Calculated properties

Zn3Al5 (Cmmm, No. 65) was studied in DFT-HSE06, where its volume equals 16.1 Å³/atom.
W2Mo2Al3Pt (Cmm2, No. 35) was studied in DFT-PBEsol, where its volume equals 15.1 Å³/atom.
Ra2TlTaO6 (Fm-3m, No. 225) was studied in AM05, where its volume equals 15.3 Å³/atom.
InLaPt2Al2 (P-3m1) was studied in mBEEF, where its volume equals 19.8 Å³/atom.
NbW (Cmm2, No. 35) was studied in PET-OMat-S (machine-learned potential), where its volume equals 17.1 Å³/atom.
Within vdW-DF2, CdSnS3 (Pnma, No. 62) is found to have a volume of 24.6 Å³/atom.
Within PET-OMat-S (machine-learned potential), K2Na2SiO4 (C2/m, No. 12) is found to have a volume of 14.3 Å³/atom.
Within DFT-HSE06, ZnHgTe2 (P3m1, No. 156) is found to have a volume of 32.1 Å³/atom.
4H-tin disulfide was studied in r2SCAN+D3(BJ)+SOC, where its volume equals 23.0 Å³/atom.
CaBiS3 (C2/m, No. 12) was studied in DFT (LDA), where its volume equals 25.9 Å³/atom.
B2 MgLa (Pm-3m) was studied in DFT-r2SCAN, where its volume equals 31.4 Å³/atom. In the lab, MgLa (Pm-3m) shows a volume of 31.29 Å³/atom (diffraction).
MgPtZnIn (F-43m, No. 216) was studied in rSCAN, where its volume equals 17.1 Å³/atom.
Within MS0, NaLiSn2Br6 (R3, No. 146) is found to have a volume of 31.6 Å³/atom.
Hf2Pd2LiAg (Amm2, No. 38) was studied in DFT-PBEsol, where its volume equals 16.8 Å³/atom.
La4Cu2O (I4/mmm) was studied in DFT-HSE06, where its volume equals 25.8 Å³/atom.
CsRbKNaS2 (Pmm2) was studied in WC, where its volume equals 31.3 Å³/atom.